| Formula | Symmetry | System | Theory | Remark | Result | lab value |
|---|---|---|---|---|---|---|
| LuNi2B2C | I4/mmm | +1% uniaxial strain along [001] | r²SCAN | - | phonon-induced electrical resistivity parallel to the basal plane at 300 K 46.89 μΩ·cm; phonon-limited electrical resistivity ρ_c at 300 K 46.37 μΩ·cm; electron-phonon coupling strength λ 1.300; electron mean free path λ (300 K) 2.699 nm | unstrained LuNi2B2C (I4/mmm): resistivity = 46.8 μΩ cm (single crystal, in the basal plane, 295 K, in-plane resistivity), resistivity = 36 μΩ cm (single crystal, 300 K, dc transport), electron–phonon coupling constant = 1.14 (single crystal, by McMillan's formula, from Tc and the Debye temperature) |
| InAl4As2Sb3 | Cm | -2% uniaxial strain along [010] | GGA-PBEsol | without LO-TO splitting | highest Γ-point phonon frequency 344 1/cm | - |
| Bi₂F₈Hg | C2/m, monoclinic | - | r²SCAN+rVV10 | - | calculated E_gap 3.65 eV | - |
| Co₃Ti₄W | P4/mmm, tetragonal | - | SevenNet-l3i5 (machine-learned potential) | - | cell volume per atom 13.9 Å³ per atom | - |
| CuAgHgSnSe2Te2 | C2 | +1.6% biaxial strain in the (010) plane | MVS | - | calculated direct gap E_g,dir 0.371 eV | - |
| Al₂Bi₃Ga₃Sb₂ | C2, monoclinic | +0.8% biaxial strain in the (001) plane | SevenNet-l3i5 (machine-learned potential) | - | frequency of the lowest Γ-point optical mode (negative values denote imaginary frequencies) 47.51 1/cm | - |
| ClHgIO₂PbSr | Cm, monoclinic | - | HSE | - | calculated direct gap E_g,dir 3.703 eV | - |
| AuAg2Zn | I4/mmm | on the lattice of AuCu2Zn | rev-vdW-DF2 | - | density of states N(E) averaged over approximately E_F ± 0.2 eV 0.245 states/eV per atom; mean Fermi velocity ⟨v_F⟩ 13.43 10⁵ m/s | - |
| GeIn₂STe₂ | Fmm2, orthorhombic | - | HSE | - | calculated E_gap 0.00 eV | - |
| In₅Mg₃Pt₄ | P4̄3m, cubic | - | PET-OMat-S (machine-learned potential) | without LO-TO splitting | highest Γ-point phonon frequency 218 1/cm | - |
| BaNi₂P₂ | I4/mmm, tetragonal | at 3 GPa | CHGNet 0.3.0 (machine-learned potential) | - | cell volume per atom 17.8 Å³ per atom | - |
| V4NbGe4 | I4/m | - | HSE | - | E_form 0.00 eV per atom | - |
| CdI2-type GeI2 | P-3m1 | - | r²SCAN+rVV10 | - | crystal density 5.080 g/cm3; mean nearest-neighbour distance 3.001 Å; lattice parameter along the a axis 4.225 Å; c-axis lattice parameter 6.902 Å; mean distance between the germanium site and the 6 closest atoms 3.001 Å | a = 4.251, c = 6.828 Å (X-ray powder diffraction) |
| Mn₃Te₄ | R3̄m, rhombohedral | - | HSE | - | maximum local spin moment 4.621 μB | - |
| D022 VPt3 | I4/mmm | - | MACE-MPA-0 (machine-learned potential) | - | E_form -0.46 eV per atom | formation enthalpy = -110 kJ/mol (direct synthesis calorimetry at 1473 K) |
| Au₂Sn | I4/mmm, tetragonal | - | GGA-PBEsol | - | phonon-induced electrical resistivity parallel to the basal plane at 300 K 10.32 μΩ·cm; phonon-limited electrical resistivity ρ_c at 300 K 16.62 μΩ·cm; electron-phonon coupling strength λ 0.541; electron mean free path λ (300 K) 10.46 nm | - |
| Ba₅Bi₂OS | P4/mmm, tetragonal | - | SCAN0 | - | calculated E_gap 1.79 eV | - |
| HfMgN₂ | R3̄m, rhombohedral | -0.5% uniaxial strain along [0001] | rVV10 | - | strain energy 0.386 meV atom⁻¹; σ (uniaxial, tension positive) -1.700 GPa | - |
| AlAs₂In₅P₄ | P3m1, trigonal | - | LDA | - | E_form -0.26 eV per atom | - |
| PtS₂Se₂Sn | C2/m, monoclinic | +1.6% uniaxial strain along [001] | optB88-vdW | - | calculated direct gap E_g,dir 0.887 eV | - |
| BCaIr₂P | I4mm, tetragonal | - | HSE | - | E_form -0.81 eV per atom | - |
| SrCoF6 | R-3m | - | MVS | - | total magnetic moment per atom 0.62 μ_B/atom | - |
| trigonal silver fulminate (AgCNO) | - | - | r²SCAN | doubtful: two programs disagree under PBEsol | lattice parameter along the a axis 15.57 Å; longest N–neighbour distance in the first coordination sphere 1.230 Å | a = 15.427, c = 5.726 Å (trigonal, single crystal, X-ray diffraction) |
| AgLu₂Mg | Fm3̄m, cubic | - | GGA-PBEsol | without LO-TO splitting | highest Γ-point phonon frequency 236 1/cm | - |
| BaNb₂O₈Ti | C2/m, monoclinic | - | SevenNet-l3i5+D3(BJ) (machine-learned potential) | - | isotropic shear modulus μ (Hill approximation) 23.88 GPa; E_VRH 59.02 GPa; Poisson's ratio from the Hill-averaged bulk and shear moduli 0.236; speed of sound (longitudinal, polycrystalline) 4.071 km/s; polycrystalline shear wave velocity 2.394 km/s; θ_D from elastic constants 309.9 K | - |
| BaAl2Te4 | Cccm | - | PET-OMAD-S (machine-learned potential) | - | isotropic shear modulus μ (Hill approximation) 14.12 GPa; E_VRH 34.88 GPa; Poisson's ratio from the Hill-averaged bulk and shear moduli 0.235; speed of sound (longitudinal, polycrystalline) 2.898 km/s; polycrystalline shear wave velocity 1.705 km/s; θ_D from elastic constants 173.2 K | - |
| ordered In₀.₅Al₀.₅P₀.₂₅Sb₀.₇₅ | R3m, rhombohedral | -3% biaxial strain in the (0001) plane | GGA-PBEsol | - | frequency of the lowest Γ-point optical mode (negative values denote imaginary frequencies) 25.29 1/cm | - |
| Mo8Pd | I4/mmm | - | r²SCAN | without LO-TO splitting | highest Γ-point phonon frequency 269 1/cm | - |
| AuLaNaSb | F4̄3m, cubic | - | r²SCAN | doubtful | electron effective mass m* 0.20 m0 | - |
| CdClIO₂Pb₂ | Cm, monoclinic | - | HSE | - | calculated E_gap 2.95 eV | - |
| GaGdIr₃Y | R3m, rhombohedral | - | SevenNet-l3i5 (machine-learned potential) | - | maximum zone-centre phonon frequency ω_max of the modelled cell 229.0 1/cm; mixing enthalpy with respect to R3̄m Y₂Ir₃Ga and R3̄m Gd₂Ir₃Ga 0.721 meV atom⁻¹ | - |
| ordered Mg₀.₂Cd₀.₄Zn₀.₄Te | R3m, rhombohedral | - | GGA-PBEsol | without LO-TO splitting | highest Γ-point phonon frequency 273 1/cm | - |